1. Fe3Ge (Pm-3m): PBEsol average volume per atom 12 Å3/atom [observed: Fe3Ge (P63/mmc): volume 12.21 Å³/atom (diffraction)]
2. GaAuSTe (R3m): PBE+D3(BJ) average volume per atom 25 Å3/atom
3. Co3NiLi2O8 (R3m): PBE average volume per atom 9 Å3/atom
4. ordered Cd0.75Zn0.25Te (Cm), +1.5% biaxial strain in the (001) plane: r2SCAN average volume per atom 34 Å3/atom
5. In2NP (R3m): PBE+D3(BJ) average volume per atom 21 Å3/atom
6. MoCo2 (Fd-3m): LDA (remark: doubtful) average volume per atom 11 Å3/atom
7. NbP (I4_1md), +1.5% biaxial strain in the (110) plane: SevenNet-0 (machine-learned potential) average volume per atom 16 Å3/atom
8. Cr2C (P-31m): PBE average volume per atom 10 Å3/atom
9. TaTe2 (R-3m), +3% uniaxial strain along [11-20]: LDA average volume per atom 26 Å3/atom [observed: unstrained TaTe2 (C2/m): volume 26.32 Å³/atom (diffraction)]
10. ScLa3 (Imm2), +1.2% uniaxial strain along [010]: MACE-MPA-0 (machine-learned potential) average volume per atom 34 Å3/atom
11. layered MnLi2O3, -0.8% uniaxial strain along [010]: LDA average volume per atom 8 Å3/atom [observed: unstrained MnLi2O3 (C2/m): volume 8.24 Å³/atom (diffraction)]
12. Ni2YSi2 (I4/mmm): PBEsol average volume per atom 15 Å3/atom [observed: volume 14.97 Å³/atom (diffraction)]
13. ordered ReSe0.5Te1.5 (P2_1/m): rev-vdW-DF2 average volume per atom 24 Å3/atom
14. Nb (Im-3m), at 12 GPa: GFN1-xTB (tight binding) average volume per atom 17 Å3/atom [observed: Nb (Im-3m) at ambient pressure: volume 18.07 Å³/atom (diffraction)]
15. Co2Nb (P6_422), at 4.5 GPa: MACE-MPA-0 (machine-learned potential) average volume per atom 13 Å3/atom [observed: Co2Nb (Fd-3m) at ambient pressure: volume 12.95 Å³/atom (diffraction)]
16. Mo4Se3 (R-3m): PBE+D3(BJ) average volume per atom 17 Å3/atom
17. SnHfSi (Fdd2), at 1.5 GPa: optB88-vdW average volume per atom 20 Å3/atom
18. Mo2CrN3 (P-3m1): r2SCAN average volume per atom 9 Å3/atom
19. ZrTaWN3 (P3m1), at 10 GPa: r2SCAN average volume per atom 11 Å3/atom
20. Ga6N5P (P3m1), +1% biaxial strain in the (0001) plane: PET-MAD-S 1.6 (machine-learned potential) average volume per atom 13 Å3/atom
21. BiGeSbTe4 (I-4m2): LDA average volume per atom 31 Å3/atom
22. Ta2O5 (Pmmn): SevenNet-0 (machine-learned potential) average volume per atom 14 Å3/atom [observed: Ta2O5 (Pmmm): volume 12.73 Å³/atom (diffraction)]
23. Al2B3N4P (Imm2): PBE average volume per atom 9 Å3/atom
24. Al3B5N8 (Pmm2), at 1.5 GPa: rev-vdW-DF2 average volume per atom 10 Å3/atom